Q: What does DFT (PBEsol) give for Re2YSiC (Cmcm)?
A: The volume per atom is 15.3 Å^3/atom.

Task: estimate the CHGNet 0.3.0 (machine-learned potential) result for PdPt3 (Cmmm) (-1% uniaxial strain along [100]).
Answer: volume per atom 15.6 Å^3/atom

Task: estimate the PBE+D2 result for Al3NAs2 (P3m1).
Answer: volume per atom 18.2 Å^3/atom

Task: estimate the DFT (PBEsol) result for ordered Sn0.25Ge0.25Si0.5O2 (Pmmm) (+1.6% uniaxial strain along [010]).
Answer: volume per atom 9.5 Å^3/atom

Q: What does PET-MAD-S 1.6+D3(BJ) (machine-learned potential) give for Hg2OI (C2/c) (+1.6% uniaxial strain along [100])?
A: The volume per atom is 25.2 Å^3/atom.
Measurements on unstrained Hg2OI (C2/c) find a volume of 25.21 Å³/atom (diffraction).

Q: What does DFT (PBEsol) give for Ti2SnPb3O9 (Pmm2)?
A: The volume per atom is 13.0 Å^3/atom.

Task: estimate the DFT (PBEsol) result for GeZr4O10 (I4/mmm) (at 12 GPa).
Answer: volume per atom 10.1 Å^3/atom

Task: estimate the r2SCAN meta-GGA result for Sc4AlN5 (I4/mmm).
Answer: volume per atom 10.9 Å^3/atom

Task: estimate the PET-OMAD-S (machine-learned potential) result for NbBSi2 (R3m) (-1.5% biaxial strain in the (0001) plane).
Answer: volume per atom 13.3 Å^3/atom

Q: What does r²SCAN+D3(BJ) give for ReSTe (R3m)?
A: The volume per atom is 20.6 Å^3/atom.
In the lab, ReSTe (F-43m) shows a volume of 21.19 Å³/atom (diffraction).

Task: estimate the DFT (PBEsol) result for CsCl-type ZrCu.
Answer: volume per atom 16.7 Å^3/atom

Task: estimate the r2SCAN meta-GGA result for TiGe3O8 (Immm).
Answer: volume per atom 9.6 Å^3/atom

Task: estimate the r2SCAN meta-GGA result for CuLiCl2 (R-3m) (at 9 GPa).
Answer: volume per atom 14.5 Å^3/atom

Task: estimate the DFT (PBE) result for ordered MgS0.5Se0.25Te0.25 (Imma) (Imma order with 46% unlike pairs).
Answer: volume per atom 21.2 Å^3/atom

Q: What does PET-OMat-S (machine-learned potential) give for Sn3Co6TiSi3 (P3m1)?
A: The volume per atom is 13.9 Å^3/atom.

Q: What does r²SCAN+rVV10 give for Pd3PtGeSi3 (Pm)?
A: The volume per atom is 15.1 Å^3/atom.

Q: What does DFT (PBEsol) give for CsCl-type caesium iodide (Pm-3m) (-2.4% biaxial strain in the (110) plane)?
A: The volume per atom is 45.9 Å^3/atom.
Experiment gives unstrained CsI (Pm-3m) a volume of 47.62 Å³/atom (diffraction).

Q: What does CHGNet 0.3.0 (machine-learned potential) give for ordered In0.5Ga0.5Sb (P3m1) (-2% biaxial strain in the (0001) plane)?
A: The volume per atom is 32.6 Å^3/atom.

Q: What does DFT (PBEsol) give for ordered Hf0.2Zr0.6Ti0.2N (Cm) (-1.2% uniaxial strain along [001])?
A: The volume per atom is 11.2 Å^3/atom.

Q: What does DFT (PBE) give for ordered Cd0.5Hg0.5S (P-4m2)?
A: The volume per atom is 26.5 Å^3/atom.

Task: estimate the DFT (PBEsol) result for Al2Co (P-3m1).
Answer: volume per atom 13.4 Å^3/atom

Task: estimate the DFT (PBE) result for Ti4CN3 (C2/m) (+2% biaxial strain in the (010) plane).
Answer: volume per atom 10.0 Å^3/atom

Q: What does DFT-LDA give for Sn2Sb2O5 (P-3m1)?
A: The volume per atom is 15.4 Å^3/atom.

Task: estimate the revPBE result for rubidium hydroxide (Cmcm).
Answer: volume per atom 21.0 Å^3/atom